Computed values

formula; space group; case; theory; remark; result; observed
hexagonal ReFeAs; No. 189; at 5 GPa; GGA-PBEsol; -; net moment 0.09 μB per atom; -
L12 Ni3Fe; Pm-3m; -; GGA-PBE; doubtful: it includes the strain energy of another functional's geometry; energy relative to the P2/m structure -55.61 meV/atom; -
monoclinic Sn5SbAs6; No. 8; +1% biaxial strain in the (100) plane, other dimensions held; vdW-DF-cx; -; density of states within about 0.4 eV of the Fermi level 0.404 states/eV per atom; -
rhombohedral scandium aluminate; No. 167; -; GGA-PBEsol; -; "density 4.236 g/cm³; mean distance to the nearest neighbour 1.911 Å; lattice constant a 5.119 Å; lattice constant c 12.43 Å; mean distance from the Al site to its 6 nearest neighbours 1.883 Å"; ScAlO3 (perovskite, Pnma): density = 4.28 g/cm³
molybdenum ditelluride; -; nanosheet; LDA; -; lowest optical phonon at the zone centre (negative if imaginary) 119.4 cm⁻¹; -
ZrS2; -; sheet, -1.5% uniaxial strain along a shortest lattice vector; GFN1-xTB (tight binding); -; lowest optical phonon at the zone centre (negative if imaginary) 164.2 cm⁻¹; -
trigonal Ga3InSb4; No. 156; -; PET-MAD-S 1.6+D3(BJ) (machine-learned potential); -; "elastic constant C44 22.03 GPa; Poisson's ratio (Hill average) 0.264; Vickers hardness (empirical estimate) 4.092 GPa; longitudinal speed of sound in a polycrystal 3.874 km/s; transverse speed of sound in a polycrystal 2.194 km/s; elastic Debye temperature 234.0 K"; -
rhombohedral ScInGa2O6; No. 146; -1.5% biaxial strain in the (0001) plane; PBE0; -; calculated smallest direct gap 5.549 eV; -
rhombohedral tetraindium triselenide; No. 166; -; LDA (VWN); -; density of states within about 0.2 eV of the Fermi level 0.439 states/eV per atom; -
tetragonal hafnium germanate; No. 115; -; revPBE; -; volume 11.1 Å³ per atom; HfGeO4 (I41/a): volume = 10.34 Å³/atom (diffraction)
AlN; Fm-3m; -1% uniaxial strain along [111]; GGA-PBEsol; -; volume 8.3 Å³ per atom; unstrained AlN (P63mc): volume = 10.43 Å³/atom (diffraction)
tetragonal CaPd2As2; No. 139; -; r²SCAN; without LO-TO splitting; top optical phonon 239 cm⁻¹; -
orthorhombic distrontium cuprate; No. 71; -0.75% uniaxial strain along [010]; r²SCAN; -; "density of states within about 0.2 eV of the Fermi level 0.117 states/eV per atom; energy relative to the unstrained cell 0.464 meV/atom; uniaxial stress, positive in tension -1.310 GPa"; -
TiMoN2; Cc; -; PET-OMat-S (machine-learned potential); -; "shear modulus (Hill average) 156.9 GPa; Young's modulus (Hill average) 394.0 GPa; Poisson's ratio (Hill average) 0.256; longitudinal speed of sound in a polycrystal 8.184 km/s; transverse speed of sound in a polycrystal 4.689 km/s; elastic Debye temperature 719.9 K"; -
SnWO5; Pmn21; -3.6% uniaxial strain along [001], other dimensions held; GGA-PBEsol; -; "hole mass (harmonic mean over directions) 2.717 m_e; uniaxial stress, positive in tension -9.544 GPa"; -
NiO; R-3m; -; optB88-vdW+U; -; largest spin moment on one atom 1.694 μB; ordered moment = 2 μB (rhombohedral, for Ni, neutron diffraction)
trigonal Bi8Se3S; No. 156; -; GGA-PBE; -; volume 31.4 Å³ per atom; -
tetragonal PbVO3; No. 99; -; SCAN; doubtful: it includes the strain energy of another functional's geometry; energy of formation -2.17 eV per atom; -
rhombohedral LuGaN2; No. 166; on the lattice of ScGaN2; optB88-vdW; -; calculated band gap 1.43 eV; -
CsCl-type TiZn; -; started as Pmma; r²SCAN; -; "density of states within about 0.4 eV of the Fermi level 0.619 states/eV per atom; shear modulus (Hill average) 54.89 GPa; Young's modulus (Hill average) 143.8 GPa; elastic constant C11 151.1 GPa; elastic constant C12 113.2 GPa; elastic constant C44 107.8 GPa"; -
trigonal Pb3S2Se; No. 164; -0.8% biaxial strain in the (0001) plane; LDA; -; "energy relative to the unstrained cell 0.991 meV/atom; mean in-plane stress, positive in tension -0.703 GPa"; -
monoclinic HfSSe; No. 10; -0.5% uniaxial strain along [001]; PBE+D3(BJ); -; volume 22.9 Å³ per atom; -
orthorhombic zinc metasilicate; No. 44; -1.2% uniaxial strain along [100]; rigid-ion Morse (force field); -; "energy relative to the unstrained cell 1.180 meV/atom; uniaxial stress, positive in tension -3.538 GPa"; -
monoclinic RhPtAl2; No. 12; -; r²SCAN; -; volume 14.4 Å³ per atom; -
rhombohedral LaLuCO; No. 160; -3% uniaxial strain along [0001]; SevenNet-0 (machine-learned potential); -; lowest optical phonon at the zone centre (negative if imaginary) 79.04 cm⁻¹; -
monoclinic In3PAsBi; No. 6; -1.6% biaxial strain in the (001) plane; GGA-PBE; -; "energy relative to the unstrained cell 4.554 meV/atom; mean in-plane stress, positive in tension -1.459 GPa"; -
monoclinic Hf3ZrO8; No. 15; -; GGA-PBE; -; mean electron mass 0.96 electron masses; -
trigonal Na2ZnSiSe4; No. 164; -; PBE+D3(BJ); doubtful; density of states within about 0.2 eV of the Fermi level 0.459 states/eV per atom; -
TlCl; Fm-3m; -; GW (G0W0@PBE); -; calculated smallest direct gap 3.943 eV; TlCl (Pm-3m): smallest direct gap = 3.42 eV
orthorhombic TaNb2C3; No. 71; +3% shear strain between [010] and [100]; r2SCAN+rVV10; -; density of states within about 0.2 eV of the Fermi level 0.320 states/eV per atom; -
orthorhombic HfPtSi; No. 62; -; GGA-PBEsol; -; "lattice constant a 6.539 Å; lattice constant b 3.872 Å; lattice constant c 7.511 Å; density 14.03 g/cm³; mean distance to the nearest neighbour 2.553 Å; shortest distance from Si to its first shell of neighbours 2.467 Å"; a = 6.549, b = 3.883, c = 7.506 Å (diffraction, on the paper's own axes)
monoclinic In4GaP5; No. 8; -1.5% biaxial strain in the (010) plane; LDA; -; "longest distance from In to its first shell of neighbours 2.509 Å; strain normal to the (010) plane 1.113 %"; -